Computed values

K3B6O10Cl (R3m) by r2SCAN+D4 -> cell volume per atom 13 Å3/atom; vs observed: volume = 12.99 Å³/atom (296 K, diffraction)
B1 LaP by revPBE -> cell volume per atom 28 Å3/atom; vs observed: volume = 27.34 Å³/atom (diffraction)
PrLuSe3 (Cmcm) by LAK -> cell volume per atom 27 Å3/atom; vs observed: volume = 25.67 Å³/atom (193 K, diffraction)
monoclinic TaNi3 by PBE+D3 -> cell volume per atom 12 Å3/atom; vs observed: TaNi3 (Pmmn): volume = 12.22 Å³/atom (diffraction)
cerussite (PbCO3) (Pnma) by HSE06+D3 (remark: D3 may have made this false) -> cell volume per atom 13 Å3/atom; vs observed: volume = 13.50 Å³/atom (diffraction)
Heusler Co2TiSn (Fm-3m) by DFT-LDA -> cell volume per atom 13 Å3/atom; vs observed: volume = 13.91 Å³/atom (diffraction)
rock-salt CoO (Fm-3m) by revTPSS -> cell volume per atom 9 Å3/atom; vs observed: volume = 9.68 Å³/atom (diffraction)
EuIrGe3 (I4mm) by optB88-vdW -> cell volume per atom 20 Å3/atom